According to hybrid DFT (HSE06), K2CdO2 (space group I4/mmm) has a computed E_gap of 3.05 eV. At the DFT-PBEsol level, TaAg2Al3 (space group P4mm, tetragonal) (remark: without LO-TO splitting) shows an ω_max(Γ) of 298 cm^-1. At the PET-MAD-S 1.6 (machine-learned potential) level, Au2HgGeTe4 (space group I-42m, tetragonal) (+1% [100] uniaxial strain) shows a lowest q = 0 optical phonon frequency ν_opt (minus sign if imaginary) of 10.79 cm^-1. At the hybrid DFT (HSE06) level, Mn2Ru4Al3In3 (space group I4/mmm, tetragonal) (same cell size and shape as Mn2Fe4Al3In3) shows a density of states within about 0.4 eV of the Fermi energy of 0.445 states/eV per atom, a spin polarization ratio near the Fermi energy of -34.99 % and a highest spin moment of any atom of 4.403 μB. According to PBEsol+DMFT, Pt2PdAl (space group Fmmm, orthorhombic) has a maximum long-time d-shell magnetic moment in the paramagnetic phase of 0.035 μB, a largest instantaneous d-shell moment m_inst of 0.757 μB and an effective mass enhancement of 1.020. At the DFT-PBEsol level, CdTlAs3O6 (space group R3, rhombohedral) shows an atomic volume of 19.4 Å³ per atom. According to HSE03, PtIr2Cu3 (space group P-6m2, hexagonal) has a computed E_gap of 0.00 eV. At the DFT-PBEsol level, Ba2PtO4 (space group Cmmm, orthorhombic) (remark: doubtful: the gap is so narrow that the bands may be inverted) shows an average electron effective mass of 2.19 m0. At the DFT-PBEsol level, PdPb2 (space group I4/mcm) (on the lattice of PdIn2) shows a density of states within about 0.2 eV of the Fermi energy of 0.427 states/eV per atom. According to DFT-PBEsol, TaNb2Mo5 (space group I4/mmm) (-0.5% biaxial strain in the (001) plane) has a density of states within about 0.2 eV of the Fermi energy of 0.529 states/eV per atom, a ΔE vs. the undeformed cell of 1.133 meV per atom and a half-trace of the in-plane stress tensor (compression negative) of -2.325 GPa. At the PET-MAD-S 1.6+D3(BJ) (machine-learned potential) level, Li4HF3 (space group Pm-3m, cubic) shows an atomic volume of 7.8 Å³ per atom. At the r2SCAN+D3(BJ) level, CdZn3S4 (space group Amm2, orthorhombic) shows a ⟨ε∞⟩ of 5.473 and a mean long-wavelength refractive index of 2.339. According to vdW-DF-cx, Sc2AuCu (space group Fm-3m, cubic) has an atomic volume of 17.7 Å³ per atom. At the DFT (r2SCAN) level, Sr2CuO3 (space group Immm, orthorhombic) (+2.4% biaxial strain parallel to (001)) shows a cell parameter a of 3.594 Å, a unit-cell parameter b of 4.023 Å, a unit-cell edge length c of 12.41 Å, a calculated density of 5.308 g/cm^3, a mean NN distance of 2.117 Å and a shortest O–neighbor distance in the first coordination shell of 1.914 Å. In the lab, Sr2CuO3 (orthorhombic, linear Cu-O chains, Immm) shows a = 12.709, b = 3.914, c = 3.499 Å (powder X-ray diffraction, on the paper's own axes). According to PET-OMat-S (machine-learned potential), Mo2Rh3Ni (space group P-6m2) has a single-crystal elastic constant C44 of 92.66 GPa, a Poisson's ratio (Hill) of 0.317, a polycrystalline P-wave velocity of 5.667 km/s, a speed of sound (shear waves, polycrystal) of 2.932 km/s and a Debye temperature from elastic constants of 404.2 K. According to hybrid DFT (HSE06), Ta3Nb3As3Sb2P (space group C2, monoclinic) (external pressure of 2 GPa) has an atomic volume of 18.0 Å³ per atom.